Formula; Space group; Functional; Bulk elastic modulus [GPa]; measured
Ta8Mo4AsSe23; Cm; r2SCAN+rVV10; 48; -
PdHf4As2Te4; P2/m; r²SCAN; 75; -
LiLa6Al3Se14; P3; r²SCAN; 50; -
Na2S·5H2O; Cmcm, no. 63; r2SCAN+rVV10; 31; -
LaTa2Ru3; P4/mmm, no. 123; GGA-PBEsol; 177; -
Ca2MgZnAs2Se; R3m, no. 160; r²SCAN; 57; -
CaTi6VN8; Fm-3m; r²SCAN; 268; -
AlHf4N3; P63/mmc, no. 194; r²SCAN; 205; -
SrTa4O11; P6322, no. 182; r²SCAN; 188; -
HfZrGe2O8; I-4, no. 82; GGA-PBEsol; 227; -
Nb2Pd2Be15; R-3m, no. 166; r2SCAN+rVV10; 156; -
CdZn2Te3; Cc, no. 9; r2SCAN+rVV10; 49; -
LiRhZnSn; F-43m, no. 216; r2SCAN+rVV10; 120; -
Mg8Rh3IrCu12; R-3m, no. 166; r²SCAN; 122; -
Mo5Si3C Nowotny phase; -; r²SCAN; 252; -
iron monoboride; Cmcm, no. 63; r²SCAN; 256; FeB (Pnma): bulk modulus = 248 GPa (powder, X-ray diffraction in a diamond anvil cell to 24 GPa)
Pd3Hg; I4/mmm, no. 139; r²SCAN; 156; -
elemental silicon; C2/m, no. 12; r²SCAN; 87; Si (Fd-3m): bulk modulus = 97.9 GPa (298 K, adiabatic, Voigt-Reuss-Hill average)
CeCo2Si2; I4/mmm, no. 139; r²SCAN; 129; -
Ba8Hf3Ta4O24; P-3m1, no. 164; r²SCAN; 140; -
Sr2Pt5B2; P4/mmm; LDA; 84; -
Zr2Si2AsTe; P4/nmm; r²SCAN; 102; -
ordered Ga0.375Al0.625N; I-43m, no. 217; r²SCAN; 205; -
CaMgTe2; R-3m; r2SCAN+rVV10; 46; -